Simulation summary

crystal, space group, functional, remark, result, expt.
Sr8CaP6, "R-3, rhombohedral", r2SCAN+rVV10, -, "electron DOS effective mass 0.73 mₑ; effective density of states for electrons at room temperature 1.6e+19 cm⁻³; ΔE to next CB 0.28 eV; effective hole mass 0.51 mₑ; m*_DOS,h 0.76 mₑ; effective density of states in the valence band at room temperature 1.7e+19 cm⁻³", -
HfZrC2, "P4/mmm, tetragonal", r2SCAN, -, principal EFG component V_zz at the Hf site -0.33 ×10²¹ V/m²; quadrupole asymmetry parameter for hafnium 0.00; abs(C_Q) for Hf 26.9 MHz; highest nuclear quadrupole resonance frequency of hafnium 5.77 MHz; principal EFG component V_zz at the Zr site 0.15 ×10²¹ V/m²; quadrupole asymmetry parameter for zirconium 0.00, -
SrPd3Si2, P6/mmm, r2SCAN, -, 400–700 nm absorption cross section per volume of a sphere in water in the small-particle limit 24 μm²/μm³; 700–1350 nm absorption cross section per volume of a sphere in water in the small-particle limit 8.4 μm²/μm³, -
MnCu2Zn6, "C2/m, monoclinic", r2SCAN, -, C46 0.0 GPa, -
Mg5Ag4In, "P4/mmm, tetragonal", r2SCAN, -, atomic volume 18.9 Å³ per atom, -
CaMgSn5, "Cmmm, orthorhombic", r2SCAN, -, formation energy per atom -0.13 eV/atom, -
RbNaAgP, "P21/m, monoclinic", r2SCAN+rVV10, -, atomic volume 27.2 Å³ per atom, -
EuRuTeO6, "P-31c, trigonal", r2SCAN, -, magnetization 0.48 T; Fermi-level spin polarization 100 %, -
ZrPdCuAl, "P63mc, hexagonal", r2SCAN, -, Zr 4d PDOS at E_F (states/eV/Zr atom) 1.29; Pd 4d PDOS at E_F (states/eV/Pd atom) 0.32; Cu 3d PDOS at E_F (states/eV/Cu atom) 0.18; Al 3p PDOS at E_F (states/eV/Al atom) 0.53, -
La8Ge3Se4S, "R-3m, rhombohedral", r2SCAN+rVV10, -, density of states at the Fermi level 0.28 per eV per atom, -
BaScPuO6, "P-31c, trigonal", r2SCAN, -, C11 165 GPa; C12 94.3 GPa; C13 49.7 GPa; C33 84.4 GPa; C44 33.3 GPa; C15 14.0 GPa, -
AuSn, "P21/m, monoclinic", r2SCAN, -, Fermi-level density of states g(E_F) in the presence of SOC 0.41 per eV per atom, -
TaWS4, "Cmm2, orthorhombic", r2SCAN+rVV10, -, 400–700 nm absorption cross section per volume of a sphere in water in the small-particle limit 2.9 μm²/μm³; 700–1350 nm absorption cross section per volume of a sphere in water in the small-particle limit 5.7 μm²/μm³, -
Zr2Pd3Al, "P63/mmc, hexagonal", r2SCAN, -, mean net atomic charge of Zr from Bader analysis 1.40 e; mean net atomic charge of Pd from Bader analysis -1.39 e; mean net atomic charge of Al from Bader analysis 1.35 e, -
Zr5CdPb3, "P63/mcm, hexagonal", r2SCAN, -, nearest-neighbour Zr–Cd distance 2.91 Å; nearest-neighbour Zr–Zr distance 3.00 Å; nearest-neighbour Zr–Pb distance 3.02 Å, -
RbBaVS4, "P21/m, monoclinic", r2SCAN+rVV10, -, abs(C_Q) for Ba 38.6 MHz; highest nuclear quadrupole resonance frequency of barium 21.3 MHz; principal EFG component V_zz at the V site -1.80 ×10²¹ V/m²; quadrupole asymmetry parameter for vanadium 0.47; abs(C_Q) for V 2.26 MHz; highest nuclear quadrupole resonance frequency of vanadium 0.474 MHz, -
Ti2PTe2, "R-3m, rhombohedral", r2SCAN+rVV10, "metallic, and in good metals electrons carry most of the heat", ratio of bulk to shear moduli (K/G) 1.61; v_l 3.80 km s⁻¹; transverse sound velocity 2.22 km s⁻¹; average sound velocity 2.46 km s⁻¹; T_Debye 261 K; theoretical minimum κ_L 0.58 W/m·K, -
CsCdRhF6, "Imma, orthorhombic", r2SCAN, -, "electron DOS effective mass 4.1 mₑ; effective density of states for electrons at room temperature 2.1e+20 cm⁻³; ΔE to next CB 1.00 eV; effective hole mass 4.9 mₑ; m*_DOS,h 9.5 mₑ; effective density of states in the valence band at room temperature 7.3e+20 cm⁻³", -
Ag2PoI4, "I4/m, tetragonal", r2SCAN+rVV10, -, nearest-neighbour Ag–I distance 2.85 Å; nearest-neighbour Po–I distance 3.05 Å, -
MgNbFe4, F-43m, r2SCAN, -, mean net atomic charge of Mg from Bader analysis 1.57 e; mean net atomic charge of Nb from Bader analysis 0.72 e; mean net atomic charge of Fe from Bader analysis -0.57 e, -
K3AlAs2, P-1, r2SCAN+rVV10, -, atomic volume 30.9 Å³ per atom, volume 31.57 Å³/atom (diffraction)
Ba4PbAt4, "C2/m, monoclinic", r2SCAN+rVV10, -, nearest-neighbour Ba–Pb distance 3.36 Å; nearest-neighbour Ba–At distance 3.60 Å, -
Pd4Ag3Sb, "I4/mmm, tetragonal", r2SCAN, -, Im ε_inter at ħω = 0.5 eV 36; Im ε_inter at ħω = 0.75 eV 32; Im ε_inter at ħω = 1 eV 34; Im ε_inter at ħω = 1.25 eV 22; Im ε_inter at ħω = 1.5 eV 19; Im ε_inter at ħω = 2 eV 15, -
Nb5Si3B, "P63/mcm, hexagonal", r2SCAN, -, formation energy per atom -0.75 eV/atom, -
Ca5Si3F, I4/mcm, r2SCAN, -, magnetization M 0.11 μ_B/atom, -
GaVF6, "R-3, rhombohedral", r2SCAN+SOC, -, m_orb(V) for M ∥ c -0.028 μ_B; vanadium orbital moment m_orb for S ∥ a -0.039 μ_B, -
Cu2PtO4, "C2/m, monoclinic", r2SCAN, -, C11 150 GPa; C12 90.6 GPa; C13 86.9 GPa; C22 268 GPa; C23 129 GPa; C33 142 GPa, -
Ti6Ni5Zn, "C2/m, monoclinic", r2SCAN, -, avg. Bader vol. (Ti) 10.5 Å³; avg. Bader vol. (Ni) 17.0 Å³; avg. Bader vol. (Zn) 16.2 Å³, -
Ba(SH)2, "P-3m1, trigonal", r2SCAN+rVV10, -, mean net atomic charge of Ba from Bader analysis 1.55 e; mean net atomic charge of H from Bader analysis -0.03 e; mean net atomic charge of S from Bader analysis -0.75 e, -
La5Ge2Se2, "Cmce, orthorhombic", r2SCAN+rVV10, -, density of states at the Fermi level 0.60 per eV per atom, -
CuSeO3, "C2/m, monoclinic", r2SCAN+U+rVV10, -, principal EFG component V_zz at the Cu site -8.78 ×10²¹ V/m²; quadrupole asymmetry parameter for copper 0.11; abs(C_Q) for Cu 46.7 MHz; highest nuclear quadrupole resonance frequency of copper 23.4 MHz; principal EFG component V_zz at the Se site -37.5 ×10²¹ V/m²; quadrupole asymmetry parameter for selenium 0.14, -
Zr5Sn4, "P63/mcm, hexagonal", r2SCAN, -, atomic volume 22.3 Å³ per atom, -